Simulation summary

* Sn3C2Si [Cm]: r²SCAN V/N 19.5 A^3/atom
* ZnGaAlSe4 [I-4]: r²SCAN V/N 24.2 A^3/atom
* theta-TaN [No. 187]: AM05 electronic DOS in a window of about ±0.2 eV centered on the Fermi energy 0.035 states/eV per atom, isotropic shear modulus μ (Hill approximation) 257.8 GPa, Young's modulus (Voigt–Reuss–Hill average) 626.2 GPa, elastic constant C11 677.7 GPa, elastic constant C12 220.1 GPa, elastic constant C13 158.8 GPa [experimental value: TaN (ε, P-62m): Young's modulus 575.65 GPa (293 K)]
* hexagonal Lu2O3: GGA-PBE theoretical density 10.42 g/cm³, mean distance to the closest neighbouring atom 2.217 Å, lattice parameter a 3.564 Å, unit-cell parameter c 5.763 Å, mean bond length between the Lu site and its 7 nearest neighbours 2.321 Å [experimental value: Lu2O3 (Ia-3): density 9.42 g/cm³ (theoretical density)]
* Os [No. 194], under an applied pressure of 2.5 GPa: GGA-PBEsol V/N 13.8 A^3/atom [experimental value: Os (P63/mmc) at ambient pressure: volume 13.99 Å³/atom (diffraction)]
* Cu6InSn [P4/mmm], +1% biaxial strain in the (001) plane: PW91 (remark: doubtful) strain energy per atom 1.398 meV per atom
* GaAl3N4 [No. 8]: r²SCAN computed band gap 4.09 eV [experimental value: Al0.75Ga0.25N (alloy, wurtzite, P63mc): band gap 5.25 eV (film, 300 K, deep-UV photoluminescence)]
* Sc5YN6 [C2/m]: r²SCAN ΔE_f -2.12 eV/atom
* Mg3Zn5SSe7 [No. 6], +3% equibiaxial strain in (010), other strain components zero: PET-OMat-S (machine-learned potential) strain energy per atom 15.80 meV per atom, mean in-plane stress σ_∥ (positive = tensile) 3.254 GPa
* zinc-blende InAs [No. 216], uniaxial [111] strain of +1.5%: GGA-PBE lowest Γ-point phonon frequency excluding acoustic modes (imaginary reported as negative) 197.3 1/cm
* orthorhombic PtSi [Pnma], -1.5% biaxial strain in the (001) plane: GGA-PBE electronic DOS in a window of about ±0.2 eV centered on the Fermi energy 0.241 states/eV per atom
* NaCoO2 [No. 12], keeping the NaFeO2 lattice: GGA-PBE mean distance to the closest neighbouring atom 2.111 Å, mean bond length between the Co site and its 6 nearest neighbours 2.009 Å
* CaFeF4 [No. 140], under biaxial strain of -1.2% in the (001) plane: GGA-PBEsol highest spin moment of any atom 3.645 μB, strain energy per atom 2.171 meV per atom, mean in-plane stress σ_∥ (positive = tensile) -1.769 GPa
* MoFe [No. 123]: GGA-PBE net spin moment 0.94 μB/atom
* YHg [No. 221], under biaxial strain of +2% in the (001) plane: rSCAN computed band gap 0.00 eV
* B3 BeS, -3% uniaxial deformation along [001], cell otherwise fixed: GGA-PBE directional harmonic mean hole mass ⟨1/m_h*⟩⁻¹ 0.452 m₀, strain energy per atom 6.599 meV per atom, uniaxial stress (tension positive) -4.852 GPa
* GeSi5N8 [No. 6], +2.4% uniaxial deformation along [001], cell otherwise fixed: GGA-PBEsol strain energy per atom 7.566 meV per atom, uniaxial stress (tension positive) 9.380 GPa
* Ge2BiSbTeSe4 [No. 8], under biaxial strain of -3.6% in the (100) plane: GGA-PBEsol V/N 25.6 A^3/atom
* B2 MgAu [Pm-3m]: DFT-LDA electronic DOS in a window of about ±0.2 eV centered on the Fermi energy 0.268 states/eV per atom, average band velocity magnitude at E_F 13.85 10⁵ m/s
* InAl2P3 [I-4m2], on the lattice of InAl2As3: GGA-PBEsol elastic constant C33 83.19 GPa, elastic constant C44 47.04 GPa, Hill-averaged Poisson ratio 0.181, longitudinal sound velocity v_l (polycrystalline) 5.782 km s⁻¹, isotropic aggregate V_S 3.608 km s⁻¹, Debye temperature from elastic constants 407.2 K
* SrBiSbO6 [P312], at 20 GPa: PET-OMat-S (machine-learned potential) V/N 13.3 A^3/atom
* BaCeO3 [Pm-3m]: r²SCAN+SOC computed smallest direct gap 2.420 eV [experimental value: BaCeO3 (Pnma): band gap 4.1 eV (optical absorption)]
* TaWS2Se2 [No. 156], uniaxial [11-20] strain of +1.5%: PBE+D3(BJ) computed band gap 0.00 eV
* ZrGeSi4N8 [No. 6], uniaxial [001] strain of +3%: GFN1-xTB (tight binding) computed smallest direct gap 1.884 eV
* Al2PAs [No. 160]: GGA-PBEsol elastic constant C13 42.17 GPa, elastic constant C33 153.4 GPa, elastic constant C44 37.43 GPa, Hill-averaged Poisson ratio 0.272, Vickers hardness predicted by an empirical model 6.421 GPa, longitudinal sound velocity v_l (polycrystalline) 6.660 km s⁻¹
* ZrWN [No. 8]: vdW-DF-C09 computed band gap 0.00 eV
* HfWSi4 [No. 38]: PET-OMat-S (machine-learned potential) isotropic shear modulus μ (Hill approximation) 59.14 GPa, Young's modulus (Voigt–Reuss–Hill average) 156.9 GPa
* Mg2STe [No. 123], under an applied pressure of 4 GPa: r²SCAN conduction-band effective mass 0.28 m₀
* Cr3Si-type Mo3Al, under biaxial strain of +2.4% in the (001) plane: EAM (force field) strain energy per atom 24.45 meV per atom, mean in-plane stress σ_∥ (positive = tensile) 9.747 GPa
* Fe4C [Pm-3m], spins ferromagnetic: GGA-PBE electronic DOS in a window of about ±0.4 eV centered on the Fermi energy 0.996 states/eV per atom, spin polarization near E_F -48.68 %, highest spin moment of any atom 3.029 μB
* LaIn3 [No. 221]: GGA-PBE (remark: doubtful) average band velocity magnitude at E_F 5.941 10⁵ m/s
* NaMnVF6 [P42nm], -0.5% biaxial strain in the (001) plane: LAK highest spin moment of any atom 4.601 μB